Simulation summary

| formula | symmetry | case | theory | remark | result | lab value |
|---|---|---|---|---|---|---|
| Ca₃Zn₉In₂Ga | Fmm2, no. 42 | - | optB88-vdW | - | computed VBM–CBM gap 0.0 eV | - |
| Mg₈In₃ (100) surface | C2/m, no. 12 | 9.6 Å film | DFT (LDA) | doubtful | average DOS within approximately ±0.2 eV of the Fermi level 0.547 states/eV per atom | - |
| beta-NaFeO2-type MgSiN₂ | - | substitutional Sb on the Mg site, 6.25% Sb | DFT (LDA) | doubtful | computed largest gap near EF 1.107 eV | undoped MgSiN2 (wurtzite-type superstructure, orthorhombic, Pna21): band gap = 5.6 eV (powder, X-ray absorption and emission spectroscopy) |
| Ca₂Ti₂SO₅ | Fmm2, no. 42 | - | MACE-MPA-0 (machine-learned potential) | doubtful: the cell and its end members may not have kept one structure | mixing energy relative to CaTiO₃ and CaTiS₃ in the I4/mcm structure -20.14 meV per atom | - |
| VRh2Ga | P4/mmm | - | DFT-PBEsol | - | formation energy from the elements -0.6 eV atom⁻¹ | - |
| Ti6RuAlC4 | P-6m2 | - | DFT (r2SCAN) | - | average DOS within approximately ±0.4 eV of the Fermi level 0.371 states/eV per atom | - |
| Hf3RhPd2Al3 | P-62m | (10-10) surface, 6.2 Å film | hybrid DFT (HSE06) | - | computed VBM–CBM gap 0.0 eV | - |
| Sr2InNbO6 | P21/c | - | hybrid DFT (HSE06) | - | computed largest gap near EF 5.279 eV; computed HOMO-LUMO gap 5.279 eV | - |
| Ru₂Co₃ (100) surface | C2/m, no. 12 | 7.2 Å film | mBEEF | doubtful: it includes the strain energy of another functional's geometry | surface energy σ 2.7 J m⁻² | - |
| Hf₂SnS₆ | P3̄1m, no. 162 | sheet, 1 layer | rVV10 | - | average electron effective mass 0.41 m0 | - |
| LaVNiP₂ | I4̄m2, no. 119 | - | r2SCAN+rVV10 | - | average DOS within approximately ±0.4 eV of the Fermi level 0.427 states/eV per atom; spin polarisation near the Fermi level 34.78 %; largest on-site spin moment 1.504 μB | - |
| Sc₄Pt₂AgZn (112̄0) surface | R3̄m, no. 166 | 11.6 Å film | DFT-PBEsol | - | surface energy σ 1.3 J m⁻² | - |
| Ag₃MnF₇ | - | (010) film, about 11 Å thick (on the ordered crystal's own axes), with Cu for the outermost Ag | DFT-PBEsol | - | work function Φ 6.0 eV | - |
| In5Cl3I2 | C2/m | (010) surface, 9.5 Å film | DFT (LDA) | - | conduction band minimum below the vacuum level 3.0 eV | - |
| Mn₁₀FeCoNi₈ | I4/m, no. 87 | - | DFT (r2SCAN) | - | formation energy from the elements -0.3 eV atom⁻¹ | - |
| Cs₂Rb₂HgBi₂ (112̄0) surface | R3̄m, no. 166 | 15.9 Å film | SevenNet-0 (machine-learned potential) | - | surface energy σ 0.1 J m⁻² | - |
| DyNi2Ge2 | I4/mmm | - | DFT (r2SCAN) | - | magnetic moment 1.0 μ_B/atom | - |
| Hf₂TaSe₃Te₃ | Cm, no. 8 | neutral Ta-on-Hf antisite (next to 2 Se and 4 Te), 27-atom cell | HSE06+D3(BJ) | - | average DOS within approximately ±0.4 eV of the Fermi level 0.283 states/eV per atom | - |
| Rb₃Bi | - | (110) film, about 10 Å thick, with Na for the outermost Rb | hybrid DFT (HSE06) | - | computed VBM–CBM gap 0.0 eV | - |
| CdP2 | Pna21 | Al substituting for Cd, 1 in 8 | r2SCAN+D4 | - | substitution energy E_sub 0.5 eV | - |
| Cu₂Te | Cmcm, no. 63 | sheet, 2 layers | rVV10 | - | cleaving energy 0.7 J m⁻² | - |
| Li₂UN₂ (112̄0) surface | P3̄m1, no. 164 | 3.4 Å film | DFT (r2SCAN) | - | magnetic moment 0.4 μ_B/atom | - |
| Nb₅Si₃ | Fmmm, no. 69 | substitutional vanadium on the Nb site (4-fold site), 1 in 20 | PET-OMAD-S (machine-learned potential) | - | substitution energy E_sub 0.1 eV | - |
| MgCd₂Zn₂Se₅ | R3m, no. 160 | neutral Se self-interstitial, 40-atom cell, from the pure elements | r2SCAN+D3(BJ) | - | E_f 1.5 eV | - |
| NaLiNb₂Se₄ | P3̄m1, no. 164 | neutral Nb self-interstitial, 32-atom cell | DFT-PBEsol | - | computed HOMO-LUMO gap 0.000 eV | - |
| Cd3ZnS3Te | Cm | (010) surface, 6.2 Å film | HISS | - | computed VBM–CBM gap 3.2 eV | - |
| VPd6In | P4/mmm | Ti substituting for V, 1 in 4 | DFT-PBEsol | - | average DOS within approximately ±0.4 eV of the Fermi level 0.657 states/eV per atom; net magnetic moment of the simulation cell (spin only) 0.000 μB; largest on-site spin moment 0.001 μB | - |
| CsNaHgS2 | C2/m | neutral H interstitial, 30-atom cell, from the pure elements | DFT (r2SCAN) | - | E_f 1.3 eV | - |
| BaCaPt (100) surface | P4/nmm, no. 129 | 4.7 Å film | HSE03 | - | computed VBM–CBM gap 0.0 eV | - |
| Sc₆PtS₂ | P6̄2m, no. 189 | - | DFT (LDA) | - | average volume per atom 18 Å³/atom | - |
| MgVI₄ | R3̄m, no. 166 | substitutional Li on the Mg site, 1 in 4 | r2SCAN+D3(BJ) | - | substitution energy E_sub 1.2 eV | - |
| Ta₂Ti₃Nb₄ | Fmmm, no. 69 | - | r2SCAN+D3(BJ) | - | average volume per atom 17 Å³/atom | - |